| Compound | Symmetry | Method | Cell volume per atom [Å³ per atom] | experiment |
|---|---|---|---|---|
| AgP3 | I-42d | r2SCAN | 19.5 | - |
| Ba5Bi6O18 | C2/c | r2SCAN | 16.5 | - |
| O2RbSb | C2/c | r2SCAN+rVV10 | 20.2 | - |
| Ag2MgSe4Si | I-4 | r2SCAN | 25.1 | - |
| O6Ta2Zn | P42/mnm | r2SCANh | 11.4 | O6Ta2Zn (Pbcn): volume = 11.32 Å³/atom (diffraction) |
| Ta2Ti | P-3m1 | r2SCAN+D4 | 17.7 | - |
| K2ZnTe2 | Ibam | r2SCAN | 35.7 | - |
| AlAsO5Si | P-1 | r2SCAN | 12.8 | - |
| TiNbCN | R3m | r2SCAN | 10.4 | - |
| Al3LaSi4 | P-4m2 | r2SCAN | 19.0 | - |
| spinel ZnFe2O4 | Fd-3m | r2SCAN+U | 10.8 | volume = 10.74 Å³/atom (diffraction) |
| Cs3Sb2Y | Ibam | r2SCAN | 51.3 | - |
| P2PtSi2 | C2/c | r2SCAN | 17.1 | - |
| InS2Sc | R-3m | r2SCAN+rVV10 | 22.3 | - |
| Ca2Cu5O10Tm2 | P21/c | r2SCAN+U | 11.9 | - |
| F6O8TiV6 | C2/m | r2SCAN | 12.4 | - |
| O12Sr9Y2 | Cmmm | r2SCAN+rVV10 | 17.1 | - |
| InNaP2Sn | R3m | r2SCAN+rVV10 | 25.0 | - |
| dolomite-type B2MgO6Sn | - | r2SCAN | 9.6 | volume = 9.55 Å³/atom (diffraction) |
| Sb3O5F4 | C2/c | r2SCAN+rVV10 | 13.3 | - |
| CaF2-type NiSi2 | - | r2SCAN | 13.0 | volume = 13.17 Å³/atom (diffraction) |
| GaNb4N3 | P63/mmc | r2SCAN | 12.4 | - |
| Mn10Ge3Si3 | P-62m | r2SCAN | 13.3 | - |
| Hg3MoO4 | P2/c | r2SCAN+rVV10 | 19.8 | - |